formula; space group; system; functional; remark; result; measured
AgScSeS; R3m; -; PET-OMAD-S (machine-learned potential); -; volume 19.7 Å³/atom; -
MoInO4; P-3m1; -; PBEsol; -; volume 17.9 Å³/atom; -
Cu₂BiAlSe₄; I4̄2m; -; r2SCAN; -; volume 24.5 Å³/atom; -
SnSeTe; I2₁2₁2₁; in the GeSeTe lattice; HSE06; -; calculated smallest direct gap 1.653 eV; -
ZrTiPd2; P4/mmm; -1.5% biaxial strain in the (001) plane; HSE03; -; "density of states within about 0.2 eV of the Fermi level 0.676 states/eV per atom; mean Fermi velocity 4.724 10⁵ m/s"; -
HfTaNbWC4; Cm; -0.5% uniaxial strain along [001]; HSE06; -; "density of states within about 0.2 eV of the Fermi level 0.241 states/eV per atom; energy relative to the unstrained cell 0.464 meV/atom; uniaxial stress, positive in tension -2.719 GPa"; -
GeI3; R-3; at 2 GPa; LDA; -; volume 33.9 Å³/atom; -
NdPd₂Sn₂; I4/mmm; uniaxial ε_[100] = -3%, ε_⊥ = 0; r2SCAN; doubtful: the cells may be in different spin or electronic states, so their differences needn't come from the stated change; magnetic moment 0.72 μB/atom; -
Fe5Si; P-62m; +1% biaxial strain in the (0001) plane; PBEsol; -; magnetic moment 0.72 μB/atom; -
CH₃Cl₃Sn; Pnma; external pressure of 3 GPa; MACE-MPA-0+D3(BJ) (machine-learned potential); -; volume 16.1 Å³/atom; CH3Cl3Sn (Pnma) at ambient pressure: volume = 20.38 Å³/atom (293 K, diffraction)
Ga4BN4As; R3m; at 1 GPa; MS1; -; calculated band gap 0.00 eV; -
Lu₂Br₅; P2₁/m; -; OFR2; -; calculated band gap 0.00 eV; -